Task: estimate the r2SCAN+SOC result for BiTl<sub>3</sub>Se<sub>4</sub> (I4/mmm, no. 139).
Answer: volume 28.0 Å³/atom

Q: What does HSE06 hybrid DFT give for Pb<sub>3</sub>SSe<sub>2</sub> (C2/c, no. 15)?
A: The volume is 28.5 Å³/atom.

Task: estimate the HSE12 result for Co<sub>2</sub>FeLa (C2/m, no. 12) (remark: doubtful).
Answer: volume 20.5 Å³/atom

Q: What does DFT (PBEsol) give for SnSSe (I212121)?
A: The volume is 29.0 Å³/atom.

Q: What does r2SCAN meta-GGA give for Ag<sub>4</sub>Nb (I4/m, no. 87)?
A: The volume is 17.3 Å³/atom.

Q: What does DFT (PBEsol) give for Bi<sub>4</sub>AlIn<sub>3</sub> (R3m, no. 160)?
A: The volume is 36.4 Å³/atom.

Experimentally, FeCN2 (P63/mmc) has a volume of 10.87 Å³/atom (293 K, diffraction).
Task: estimate the PET-OMat-S (machine-learned potential) result for FeCN<sub>2</sub> (P-6m2, no. 187).
Answer: volume 10.6 Å³/atom

Task: estimate the r2SCAN meta-GGA result for ZnAg<sub>2</sub>SiS<sub>4</sub> (Pc, no. 7) ((010) biaxial strain, ε = +1.5%).
Answer: volume 21.1 Å³/atom

Experiment gives LaInO3 (Pnma) a volume of 13.97 Å³/atom (295 K, diffraction).
Task: estimate the DFT-LDA result for LaInO3 (P63/mmc).
Answer: volume 15.1 Å³/atom

Task: estimate the r2SCAN+SOC result for Ti4Cu (I4/mmm).
Answer: volume 16.1 Å³/atom

Q: What does r2SCAN meta-GGA give for AgK<sub>2</sub>LiO<sub>2</sub> (I4/mmm, no. 139)?
A: The volume is 19.5 Å³/atom.

In the lab, unstrained Pd2B (Pnnm) shows a volume of 12.47 Å³/atom (diffraction).
Task: estimate the PET-OMat-S (machine-learned potential) result for Pd<sub>2</sub>B (Pnnm, no. 58) ([001] axis strained uniaxially by -1%).
Answer: volume 12.9 Å³/atom